Simulation summary

[r2SCAN] K6Si2O7 (P21/c), +2.4% uniaxial strain along [010]: lattice constant a = 6.398 Å, lattice parameter b = 9.083 Å, c-axis length = 10.77 Å, volumetric mass density = 2.613 g/cm^3, mean NN distance = 2.058 Å, shortest center-to-vertex distance in the Si coordination polyhedron = 1.625 Å
[PBE] GaP: lattice constant a = 5.504 Å, volumetric mass density = 4.012 g/cm^3, mean NN distance = 2.383 Å, shortest center-to-vertex distance in the P coordination polyhedron = 2.383 Å, first-shell P bond distance (max.) = 2.383 Å [measured: a = 5.45 Å (zincblende, table headed low temperature), density = 4.13 g/cm³ (zincblende, 300 K)]
[PBE+U] orthorhombic YAgV₂O₆ (Pmn2₁): lattice constant a = 7.769 Å, lattice parameter b = 5.532 Å, c-axis length = 5.280 Å
[PBE+D3(BJ)] orthorhombic CuSn₃O₄ (Pmm2), at 4.5 GPa: lattice constant a = 3.875 Å, lattice parameter b = 7.370 Å, c-axis length = 4.272 Å, volumetric mass density = 6.584 g/cm^3, mean NN distance = 2.066 Å, mean bond length between the Cu site and its 4 nearest neighbours = 1.947 Å
[PBEsol] Ga2Al2N3P (Pm): lattice constant a = 5.395 Å, lattice parameter b = 3.303 Å, c-axis length = 5.755 Å, volumetric mass density = 4.313 g/cm^3, mean NN distance = 1.984 Å, β angle of the conventional unit cell = 90.46 °
[r2SCAN] orthorhombic In₂Al₂N₃P (Pmm2), +1.5% biaxial strain in the (001) plane: lattice constant a = 3.476 Å, lattice parameter b = 3.587 Å, c-axis length = 9.645 Å, volumetric mass density = 4.923 g/cm^3, mean NN distance = 2.058 Å, shortest center-to-vertex distance in the N coordination polyhedron = 1.942 Å
[PBE+U] K3Li2VF9 (Amm2): lattice constant a = 14.45 Å, lattice parameter b = 5.720 Å, c-axis length = 5.471 Å
[r2SCAN] monoclinic ordered Zr₁.₅Ti₀.₅O₃Se (Pm), at 3 GPa: lattice constant a = 5.759 Å, lattice parameter b = 3.508 Å, c-axis length = 8.745 Å, volumetric mass density = 5.412 g/cm^3, mean NN distance = 2.098 Å, shortest center-to-vertex distance in the Ti coordination polyhedron = 1.898 Å
[PBE+D3(BJ)] monoclinic Sb₂SeTe₂ (Cm): lattice constant a = 14.99 Å, lattice parameter b = 4.147 Å, c-axis length = 9.440 Å, volumetric mass density = 6.560 g/cm^3, mean NN distance = 2.827 Å, β angle of the conventional unit cell = 94.66 °
[r2SCAN+D3(BJ)] paraelectric SbSI (Pnma), +2.4% uniaxial strain along [010]: lattice constant a = 8.608 Å, lattice parameter b = 4.179 Å, c-axis length = 10.13 Å, volumetric mass density = 5.115 g/cm^3, mean NN distance = 2.684 Å, shortest center-to-vertex distance in the S coordination polyhedron = 2.470 Å [measured: SbSI (Pnma): a = 8.533, b = 4.104, c = 10.142 Å (powder, 300 K, synchrotron XRD, on the paper's own axes); unstrained SbSI (Pnma): density = 5.33 g/cm³ (308 K, X-ray)]
[PBEsol] CuPt-ordered InAlP2 (R3m), -3.6% biaxial strain in the (0001) plane: lattice constant a = 3.865 Å, c-axis length = 20.10 Å, volumetric mass density = 3.903 g/cm^3, mean NN distance = 2.380 Å, shortest center-to-vertex distance in the Al coordination polyhedron = 2.346 Å, first-shell Al bond distance (max.) = 2.365 Å
[PBE+U] Li3CoAs2O8 (P21/c): lattice constant a = 4.904 Å, lattice parameter b = 9.512 Å, c-axis length = 7.956 Å, β angle of the conventional unit cell = 123.2 °